Calculated properties

crystal  space group  case  functional  remark  result  measured
wurtzite indium(III) antimonide  -  +1.5% strain applied along the [0001] axis  HSE  -  volume 35.3 Å3/atom  unstrained InSb (F-43m): volume 33.85 Å³/atom (diffraction)
InPdHf  Cmcm, orthorhombic  -  r2SCAN+D3(BJ)-ATM  -  enthalpy of formation -0.55 eV/atom  -
Al2GaP3  Immm, orthorhombic  -  GFN1-xTB (tight binding)  without LO-TO splitting  highest phonon wavenumber at q = 0 (without LO–TO splitting) 257 cm⁻¹  -
PbSnCa6NF  F-43m, cubic  -  GGA-PBEsol  -  lowest optical phonon frequency at Γ (imaginary shown as negative) 54.25 cm⁻¹  -
Al2Ga3As3P2  Cm, monoclinic  shear strain of +2.25% between the [001] and [010] directions  evGW0@r2SCAN  -  calculated E_g^dir 2.087 eV  -
InTl3Ba4P4  Cm, monoclinic  -  r²SCAN  -  volume 32.2 Å3/atom  -
MgZnRh2  P4/mmm, tetragonal  -  r²SCAN  -  enthalpy of formation -0.45 eV/atom  -
KLaO2  R-3m  -  GGA-PBEsol  -  volume 18.2 Å3/atom  volume 18.49 Å³/atom (diffraction)
L12 MnPt3  Pm-3m  +1.6% biaxial strain in the (110) plane, other dimensions held  WC  -  calculated energy band gap 0.00 eV  -
Ga2CO  I-42d, tetragonal  -  SevenNet-0 (machine-learned potential)  without LO-TO splitting  highest phonon wavenumber at q = 0 (without LO–TO splitting) 691 cm⁻¹  -
CsKSb2O4  C2  -  HSE  -  calculated energy band gap 3.31 eV  -
SnPb3Cl8  Cm  -  r²SCAN  -  mean separation ⟨d⟩ between lead and its 7 closest neighbors 2.981 Å; mean separation ⟨d⟩ between tin and its 7 closest neighbors 2.979 Å  -
PdScP  F-43m, cubic  using the ScPdAs cell parameters  r²SCAN  -  average nearest-neighbor distance ⟨d_NN⟩ 2.639 Å; mean bond length between the P site and its 4 nearest neighbours 2.639 Å  -
Ga2Ru2YC  P4/mmm, tetragonal  -  GGA-PBEsol  -  mean density of states in a window of roughly ±0.2 eV centred on E_F 0.508 states/eV per atom; modulus of rigidity (Hill average) 97.53 GPa; Hill-averaged Young's modulus 247.4 GPa; C11 385.3 GPa; C12 128.0 GPa; C13 90.09 GPa  -
Ag3V2  I4/mmm, tetragonal  -  r²SCAN  -  volume 15.6 Å3/atom  -
palladium selenite  P2_1/m, monoclinic  -2.4% biaxial strain parallel to (001)  DFT-LDA  -  elastic strain energy 2.467 meV per atom; average in-plane stress (tensile positive) -1.034 GPa  -
PdHfSc2  P4/mmm, tetragonal  -  GGA-PBEsol  -  enthalpy of formation -0.41 eV/atom  -
AlNbMn  P6_3/mmc, hexagonal  using the TiNbAl cell parameters  HSEsol  -  net spin moment 0.92 Bohr magnetons per atom  -
Ga6Sb3Se2S  C2/m, monoclinic  -  r²SCAN  -  mean density of states in a window of roughly ±0.4 eV centred on E_F 0.346 states/eV per atom; Γ-point frequency of the computational cell's topmost phonon branch 167.3 cm⁻¹  -
BeHg4S5  I-4  -  PET-OMAD-S+D3(BJ) (machine-learned potential)  -  lowest optical phonon frequency at Γ (imaginary shown as negative) 30.62 cm⁻¹  -
Sn2Au  R-3m, rhombohedral  shear strain of +2.25% between the [11-20] and [0001] directions  HISS  doubtful: it relaxed to a cell whose proportions differ from the given one's by over 8%; without LO-TO splitting  highest phonon wavenumber at q = 0 (without LO–TO splitting) 113 cm⁻¹  -
NaCl-type magnesium telluride  -  -  AM05  -  calculated E_g^dir 2.122 eV  MgTe (F-43m): band gap 3.5 eV (quoted in the Experimental column of Table 1)
InTi3B4  Pmmm, orthorhombic  using the Sc3InB4 cell parameters  HSE  -  mean density of states in a window of roughly ±0.2 eV centred on E_F 0.271 states/eV per atom  -
SnSr2  Fm-3m, cubic  -  PET-OMAD-S (machine-learned potential)  -  enthalpy of formation -0.61 eV/atom  -